{"formula": "SrCaTeSe", "sg": "R3m", "case": "N on Te's site", "xc": "r2SCAN+rVV10 with HSE06 band edges", "remark": "further charges may be stable", "number of unpaired electrons (q = 0)": 1, "number of unpaired electrons (q = -1)": 0.00}
{"formula": "rutile SnO2", "case": "N replacing O", "xc": "r2SCAN with HSE06 band edges", "remark": "further charges may be stable", "full width at half maximum of the emission band at room temperature for hole capture at charge -1 [eV]": 0.58}
{"formula": "zincblende AlP", "case": "P vacancy, Δμ at the growth limit of lowest defect ΔHf", "xc": "r2SCAN with HSE06 band edges", "formation energy for EF in the middle of the band gap [eV]": 2.61}
{"formula": "Ba3Sn2 intermetallic", "sg": "P4_32_12, tetragonal", "case": "(001) slab, Ba-terminated, with Sn beneath, from the bulk band edges", "xc": "r2SCAN", "E_vac − E_CBM [eV]": 1.51}
{"formula": "ordered Hf0.5Ti0.5O2(100)", "sg": "Cmmm, orthorhombic", "case": "O-terminated, with HfTiO2 beneath, from the bulk band edges", "xc": "r2SCAN", "E_vac − E_VBM [eV]": 7.90}
{"formula": "ordered CdTe0.2S0.8", "sg": "I-4m2, tetragonal", "case": "F replacing S, 4f position, fractional coordinates 0, 0.5, 0.05", "xc": "HSE06", "ε(+/0) − Ev [eV]": 1.36, "Ec − ε(+/0) [eV]": 0.02}
{"formula": "alpha-SrCN2", "case": "Ba replacing Sr", "xc": "r2SCAN with HSE06 band edges", "ε(0/2−) − Ev [eV]": 4.80, "Ec − ε(0/2−) [eV]": 0.04}
{"formula": "Ag3PO4", "sg": "C2/c", "case": "(001) surface, ending in half a plane of Ag over Ag and O", "xc": "r2SCAN", "E_surf [J/m^2]": 0.49}
{"formula": "In2O3", "case": "Cu migration by the interstitial mechanism, bixbyite, charge +2, unpaired electrons: 1", "xc": "RPA+ on r2SCAN's orbitals", "remark": "this method missed its lab check", "barrier to long-range migration in 3D [eV]": 0.40}
{"formula": "Sr2P4O12·6H2O(001)", "sg": "P-1, triclinic", "case": "H-terminated, with O, H, H and O beneath, from the bulk band edges", "xc": "HSE06", "E_vac − E_VBM [eV]": 8.30}
{"formula": "low-temperature V3O5", "xc": "r2SCAN+U", "mean atomic volume [A^3/atom]": 10.3, "measured": "volume = 10.24 Å³/atom (diffraction)"}
{"formula": "Ca2BN2H(001)", "sg": "Pnma, orthorhombic", "case": "Ca-terminated, with N beneath", "xc": "r2SCAN", "E − E_VBM of occupied surface states [eV]": 0.35, "average surface stress (fxx + fyy)/2 (positive in tension) [N/m]": -0.3}